Calculated properties

DFT (PBEsol) gives a selenium-for-nitrogen substitution (Se(N)) in rhombohedral AlInNSb (space group R3m, no. 160) (with 25% selenium) a density of states within about 0.4 eV of the Fermi energy of 0.206 states/eV per atom.
PET-OMAD-S (machine-learned potential) predicts that TaNbP2 (space group Pmm2) has a heat of formation of -1.07 eV per atom.
HSE06@PBE gives monoclinic Cd4SeS2Te (space group Pm, no. 6) a calculated band gap Eg of 0.89 eV.
As measured, CoSbS (Pmn21) has a volume of 17.15 Å³/atom (diffraction). DFT (PBE) gives cubic CoSbS (space group P2_13, no. 198) a V/N of 16.6 Å³ per atom.
DFT-LDA gives cubic Na2O (111) (space group Fm-3m, no. 225) (d_slab = 9.6 Å) a valence band maximum below the vacuum level of 3.40 eV.
PBE+D3(BJ) gives a 2D slab of monoclinic BiSb3S3Te3 (space group Cm, no. 8) (number of layers: 2) (remark: doubtful) a valence band maximum below the vacuum level of 5.82 eV.
DFT (PBE) predicts that rhombohedral NbTaLi2O6 (space group R3, no. 146) (remark: doubtful: it includes the strain energy of another functional's geometry) has a heat of formation of -2.63 eV per atom.
DFT (PBE) predicts that an aluminum-for-zinc substitution (Al(Zn)) (6-fold site) in rhombohedral SnZn2SiO6 (space group R3, no. 146) (on 1 of 8 sublattice sites) has an a-axis length of 5.156 angstrom, a lattice parameter c of 13.85 angstrom, an average distance from the impurity site to the 6 nearest atoms of 2.003 angstrom and a volume change per atom of 0.083 %.
Experiment gives InSb (F-43m) an ionisation energy of 4.8 eV (photoemission threshold). WC predicts that wurtzite InSb (10-10) (space group P6_3mc, no. 186) (d_slab = 8.0 Å) has a valence band maximum below the vacuum level of 4.51 eV.
DFT-LDA gives monoclinic YLaO3 (001) (space group C2/m, no. 12) (d_slab = 17.2 Å) an average nearest-neighbour interatomic distance of 2.250 angstrom, a distance between the top and bottom atomic planes of the slab of 16.02 angstrom and a shortest interatomic distance of 2.196 angstrom.
In the lab, Ta2MgO6 (P42/mnm) shows a band gap of 4.28 eV (absorption edge in optical transmission). DFT (PBEsol) predicts that tetragonal Ta2MgO6 (space group P4_2/mnm, no. 136) has a calculated band gap Eg of 2.87 eV.
TPSS gives a bromine-for-selenium substitution (Br(Se)) (site 1 of 4) in a sheet of Sb3GaSe4Te2 (on 1 of 8 sublattice sites) (remark: doubtful) a WF of 4.23 eV.
r2SCAN meta-GGA gives Pb substituting for Sb in NiSbS (space group P213) (25% Pb) an a-axis length of 5.948 angstrom, an average distance from the impurity site to the 4 nearest atoms of 2.648 angstrom and a volume change per atom of 0.946 %.
DFT (PBE) predicts that monoclinic Mo2WTa2 (010) (space group Cm, no. 8) (d_slab = 6.8 Å) has an average nearest-neighbour interatomic distance of 2.705 angstrom, a distance between the top and bottom atomic planes of the slab of 4.573 angstrom and a shortest interatomic distance of 2.675 angstrom.
PBE+D3(BJ) predicts that a phosphorus-for-antimony substitution (P(Sb)) (next to 1 Al and 3 Ga) in trigonal Al2GaSb3 (space group P3m1, no. 156) (on 1 of 12 sublattice sites) has a ΔE_sub of -0.30 eV.
PBE+D3(BJ) predicts that a sheet of InGaS2 (space group P-3m1) (3 layers) has a CBM effective mass of 0.20 mₑ.
DFT (PBE) gives neutral interstitial oxygen (O(i)) in cubic Al (space group Fm-3m, no. 225) (supercell size: 27 atoms) (remark: doubtful) a density of states within about 0.4 eV of the Fermi energy of 0.384 states/eV per atom.
r2SCAN meta-GGA gives a neutral native carbon interstitial (C(i)) in rhombohedral TaTiCN (space group R3m, no. 160) (supercell size: 28 atoms) a greatest distance moved by any host atom of 0.382 angstrom.
DFT (PBE) gives the (100) surface of La2Sb (space group I4/mmm) (6.9 Å film) a WF of 2.08 eV.
DFT-LDA gives rhombohedral Si5CGe4 (11-20) (space group R3m, no. 160) (d_slab = 7.5 Å) a WF of 5.01 eV.
r2SCAN meta-GGA predicts that a 2D slab of orthorhombic MoWO6 (space group Amm2, no. 38) (number of layers: 2) (remark: doubtful) has a WF of 8.97 eV.
HSE06@PBE predicts that a film with its surfaces parallel to the (100) planes of HfO2 (thickness ≈ 10 Å) has a calculated band gap Eg of 5.98 eV.
DFT (PBEsol) predicts that monoclinic NbTiGe2Si2 (100) (space group C2, no. 5) (d_slab = 8.5 Å) has an average nearest-neighbour interatomic distance of 2.551 angstrom, a distance between the top and bottom atomic planes of the slab of 6.729 angstrom and a shortest interatomic distance of 2.473 angstrom.
DFT-LDA predicts that neutral antisite antimony on the tellurium sublattice (Sb(Te)) (site 1 of 4) in trigonal PbSb4Te7 (space group P-3m1, no. 164) (36-site supercell, all Δμ = 0 relative to the elemental phases) has an E_f of 0.47 eV.